DFT results

formula; symmetry; functional; result; expt.
ZrGeO4; Cmmm; HSE; volume 11 Å³ per atom; ZrGeO4 (I41/a): volume 10.41 Å³/atom (diffraction)
In3TiRh4; P4/mmm; GGA-PBEsol; bulk modulus 185 GPa; -